DFT results

Q: What does DFT-LDA give for CsCaSbBr6 in P312 (remark: without LO-TO splitting)?
A: The ω_max(Γ) is 226 cm-1.

Task: estimate the r²SCAN result for BeZn2SeTeS in Cm.
Answer: volume 21.6 Å³/atom

Q: What does rev-vdW-DF2 give for V5Pt intermetallic in Cmmm (keeping the Ta5Pt lattice)?
A: The electronic DOS in a window of about ±0.2 eV centered on the Fermi energy is 1.379 states/eV per atom and the max. atomic spin moment ms is 0.000 Bohr magnetons.

Task: estimate the r²SCAN result for In5Ga2P3Bi4 in R3m.
Answer: crystallographic density Dx 6.269 g/cm^3, nearest-neighbor distance averaged over all atoms 2.672 angstrom, cell parameter a 4.413 angstrom, c-axis lattice parameter 77.37 angstrom and mean Bi-site bond distance (CN = 4) 2.833 angstrom

Task: estimate the r2SCAN+SOC result for titanium niobium carbide (TiNbC2) in P-6m2.
Answer: volume 12.6 Å³/atom

Task: estimate the DFT-LDA result for vanadium tungsten niobium carbide (VW2NbC4) in Cmmm.
Answer: electronic DOS in a window of about ±0.2 eV centered on the Fermi energy 0.492 states/eV per atom

Task: estimate the EAM (force field) result for Zr4PtCu intermetallic in I422.
Answer: GH 20.92 GPa, E_VRH 59.31 GPa, elastic tensor component C11 132.4 GPa, elastic tensor component C12 126.3 GPa, elastic tensor component C13 100.0 GPa and elastic tensor component C33 158.6 GPa

Q: What does r2SCAN+D3(BJ) give for La2HfZrN2O4 in C2?
A: The direction-averaged optical dielectric constant is 5.914 and the n_avg (long-wavelength limit, mean over directions) is 2.432.

Q: What does GGA-PBEsol give for tin hafnium oxide (Sn3HfO8) in C2/m (remark: without LO-TO splitting)?
A: The ω_max(Γ) is 745 cm-1.

Q: What does GGA-PBEsol give for PdGa2 intermetallic in Fm-3m (remark: without LO-TO splitting)?
A: The ω_max(Γ) is 181 cm-1.

Task: estimate the DFT-LDA result for beta-sodium disulfide in P63/mmc.
Answer: volume 20.4 Å³/atom
In the lab, NaS (R-3m) shows a volume of 26.23 Å³/atom (diffraction).

Task: estimate the r2SCAN+D3(BJ)-ATM result for CdZnSeTe in Pmm2.
Answer: calculated energy band gap 1.05 eV

Q: What does rVV10 give for LaFClI in R3m (+0.75% biaxial strain in the (0001) plane)?
A: The frequency of the lowest Γ-point optical mode (negative values denote imaginary frequencies) is 76.10 cm-1.

Task: estimate the MS0 result for SrZrPd2 intermetallic in P4/mmm.
Answer: volume 22.1 Å³/atom

Q: What does PET-MAD-S 1.6+D3(BJ) (machine-learned potential) give for W3MoS3Se5 in P3m1 (at 3 gigapascals) (remark: without LO-TO splitting)?
A: The ω_max(Γ) is 421 cm-1.

Task: estimate the GGA-PBEsol result for silver ruthenium bromide (Ag2RuBr6) in Fm-3m (keeping the K2RuBr6 lattice).
Answer: magnetic moment per atom 0.22 μ_B/atom

Task: estimate the GGA-PBEsol result for ruthenium palladium arsenide (RuPdAs) in F-43m.
Answer: frequency of the lowest Γ-point optical mode (negative values denote imaginary frequencies) 212.1 cm-1

Task: estimate the HSE12 result for Pd6FeCoAg4 intermetallic in I4/mmm (remark: not the ground state).
Answer: electronic DOS in a window of about ±0.4 eV centered on the Fermi energy 0.278 states/eV per atom, spin polarization near EF -25.61 % and max. atomic spin moment ms 3.872 Bohr magnetons

Task: estimate the MACE-MPA-0 (machine-learned potential) result for dysprosium vanadate in I41/amd.
Answer: volume 13.9 Å³/atom
As measured, it has a volume of 13.34 Å³/atom (diffraction).

Task: estimate the HSE result for YRhAu2 intermetallic in P4/mmm.
Answer: frequency of the lowest Γ-point optical mode (negative values denote imaginary frequencies) 94.63 cm-1

Q: What does LDA (VWN) give for MgTiRhTl in F-43m?
A: The electron effective mass is 1.22 mₑ.

Q: What does vdW-DF-cx give for La2Pd2GeAs in P-6m2 (at 2 gigapascals)?
A: The electronic DOS in a window of about ±0.2 eV centered on the Fermi energy is 0.620 states/eV per atom.

Task: estimate the SG4 result for lithium copper telluride (LiCuTe) in F-43m.
Answer: bulk modulus K 54 GPa

Q: What does TM give for Ti2V3Pd intermetallic in R-3m?
A: The volume is 14.9 Å³/atom.

Q: What does PET-OMat-S (machine-learned potential) give for chalcopyrite silver indium selenide (+0.5% equibiaxial strain in (110))?
A: The volume is 29.1 Å³/atom.
In the lab, unstrained AgInSe2 (I-42d) shows a volume of 27.27 Å³/atom (diffraction).

Task: estimate the LC-ωPBE result for Rb2Li2OBr2 in I4/mmm.
Answer: calculated energy band gap 8.59 eV

Task: estimate the r²SCAN result for Cs2K2OIBr in I4mm (remark: without LO-TO splitting).
Answer: ω_max(Γ) 261 cm-1

Q: What does HSE give for Cu7Al intermetallic in P-6m2 (remark: doubtful: it includes the strain energy of another functional's geometry)?
A: The heat of formation is -0.08 eV atom⁻¹.

Q: What does r²SCAN give for rhombohedral barium bismuthate (+2.25% equibiaxial strain in (11-20)) (remark: doubtful: the cells may differ in a second way, such as a distortion that only some of them made, so their differences needn't come from the stated change; without LO-TO splitting)?
A: The ω_max(Γ) is 507 cm-1.
Measurements on unstrained BaBiO3 (monoclinic distorted perovskite, C2/m) find a highest zone-centre phonon of 570 cm⁻¹ (Raman scattering).

Task: estimate the GFN1-xTB (tight binding) result for CuPt-type In0.5Ga0.5P (+2% equibiaxial strain in (10-10)).
Answer: volume 24.7 Å³/atom

Task: estimate the SG4 result for KTlI2 in R3m.
Answer: frequency of the lowest Γ-point optical mode (negative values denote imaginary frequencies) 40.25 cm-1

Task: estimate the HSE result for Sn2Ge5C in Cmm2 (+1.6% biaxial strain in the (100) plane, other dimensions held).
Answer: electronic DOS in a window of about ±0.2 eV centered on the Fermi energy 0.081 states/eV per atom, total energy per atom referenced to zero strain 6.384 meV per atom and average in-plane normal stress (+ tensile, − compressive) 2.753 GPa